DFT results

## ZrTi₂N (space group C2/m, no. 12)
HISS results
cell volume per atom: 14.9 Å³ per atom

## CsO3Cl (space group R3m)
WC results
cell volume per atom: 18.8 Å³ per atom
experimental value: volume 19.67 Å³/atom (298 K, diffraction)

## In4As3Sb (space group R3m)
r2SCAN+SOC results
cell volume per atom: 30.1 Å³ per atom

## chalcopyrite CuInS2 (space group I-42d), +2% biaxial strain in the (001) plane
N12-SX results
cell volume per atom: 21.6 Å³ per atom
experimental value: unstrained CuInS2 (I-42d): volume 21.20 Å³/atom (diffraction)

## CsNaCd2Sb2 (space group P-3m1)
SevenNet-l3i5 (machine-learned potential) results
cell volume per atom: 33.9 Å³ per atom

## BaTiIrIn (space group F-43m)
DFT-PBEsol results
cell volume per atom: 20.6 Å³ per atom

## Au2Al (space group P63/mmc)
MS-B86bl results
cell volume per atom: 17.2 Å³ per atom

## TiCu₂Ir (space group Pmm2, no. 25)
MACE-MPA-0 (machine-learned potential) results
cell volume per atom: 13.7 Å³ per atom

## Ga2Al4N5P (space group P3m1), +2.25% biaxial strain in the (11-20) plane
PET-OMat-S (machine-learned potential) results
cell volume per atom: 12.7 Å³ per atom

## La2AgIn3 (space group P3m1)
DFT (r2SCAN) results
cell volume per atom: 27.9 Å³ per atom

## ordered Mg₀.₅Cd₀.₅Se (space group P4̄m2, no. 115)
DFT (r2SCAN) results
cell volume per atom: 27.5 Å³ per atom

## Pd₂PtIn₃ (space group P3̄m1, no. 164)
DFT (LDA) results
cell volume per atom: 16.7 Å³ per atom

## Nb₄Co₃Ir (space group I4/mmm, no. 139), uniaxial strain ε = -1.5% along [110]
DFT (LDA) results
cell volume per atom: 13.9 Å³ per atom

## BaZnO2 (space group P3121), -3% uniaxial strain along [1-100]
Hartree-Fock results
cell volume per atom: 17.4 Å³ per atom
experimental value: unstrained BaZnO2 (P3121): volume 16.84 Å³/atom (diffraction)

## TiZnAl (space group P6̄m2, no. 187)
hybrid DFT (HSE06) results
cell volume per atom: 15.4 Å³ per atom

## TiPdZn₂ (space group F4̄3m, no. 216)
DFT (LDA) results
cell volume per atom: 13.8 Å³ per atom

## ScPdAuSn (space group F4̄3m, no. 216)
r2SCAN+SOC results
cell volume per atom: 18.4 Å³ per atom

## Mo8Al3B (space group P422)
hybrid DFT (HSE06) results
cell volume per atom: 14.3 Å³ per atom

## GaAlB₂N₄ (space group R3m, no. 160), biaxially strained by +1% in the (0001) plane
DFT (r2SCAN) results
cell volume per atom: 8.5 Å³ per atom

## GdIr₂Ga₂ (space group I4/mmm, no. 139), uniaxial strain ε = -2% along [001]
MS-B86bl results
cell volume per atom: 17.6 Å³ per atom

## K₂MgBr₂I₂ (space group I4/mmm, no. 139)
hybrid DFT (HSE06) results
cell volume per atom: 36.2 Å³ per atom

## magnesium oxide (MgO) (space group P6₃/m, no. 176)
PET-OMAD-S (machine-learned potential) results
cell volume per atom: 14.4 Å³ per atom
experimental value: MgO (Fm-3m): volume 9.33 Å³/atom (298 K, diffraction)

## W₅Mo₄ (space group I4/mmm, no. 139)
hybrid DFT (HSE06) results
cell volume per atom: 15.6 Å³ per atom

## Ta₃NbC₂N₂ (space group Pmm2, no. 25)
DFT-PBEsol results
cell volume per atom: 11.0 Å³ per atom

## monoclinic copper germanium sulfide (space group Cc, no. 9), biaxially strained by +0.75% in the (001) plane
r2SCAN+D3(BJ)-ATM results
cell volume per atom: 18.2 Å³ per atom

## Sr₃Sc₂Ag₂O₅Se₂ (space group I4/mmm, no. 139)
r2SCAN+D3(BJ) results
cell volume per atom: 16.8 Å³ per atom

## AuCu3-type YTl₃ (space group Pm3̄m, no. 221)
vdW-DF3-opt2 results
cell volume per atom: 26.3 Å³ per atom
experimental value: volume 25.63 Å³/atom (diffraction)

## Ag2ScF5 (space group Immm), at 3 GPa
DFT-PBEsol results
cell volume per atom: 13.6 Å³ per atom

## MgBe₄CdTe₆ (space group P3, no. 143)
optPBE-vdW results
cell volume per atom: 26.9 Å³ per atom

## TmBi₂O₄Br (space group P4/mmm, no. 123), biaxially strained by -1.5% in the (001) plane
DFT-PBEsol results
cell volume per atom: 16.5 Å³ per atom
experimental value: unstrained TmBi2O4Br (P4/mmm): volume 16.95 Å³/atom (diffraction)

## HfCuZn (space group P6̄m2, no. 187)
MS0 results
cell volume per atom: 15.2 Å³ per atom

## GaAsSe₄ (space group P4̄2c, no. 112)
rVV10 results
cell volume per atom: 30.0 Å³ per atom